First-principles data

formula	space group	case	functional	remark	result	experiment
bcc Fe	Im-3m	-	PET-OMat-S (machine-learned potential)	-	B0 123 GPa	bulk modulus = 166.4 GPa (body-centered cubic, ultrasonic)
trigonal Mo2W2TaC5	P3m1	-	PBE	-	cell volume per atom 10.7 Å³/atom	-
FeYAsS	P4/nmm	no spin	PW91	doubtful: it includes the strain energy of another functional's geometry	E − EFM (reference started ferromagnetic) 9.05 meV per Fe atom	-
hexagonal magnesium sulfide	P63mc	-1.5% strain applied along the [1-100] axis	PBE	-	E_strained − E_unstrained 0.887 meV per atom; stress along the uniaxial loading direction (positive for tension) -0.805 GPa	-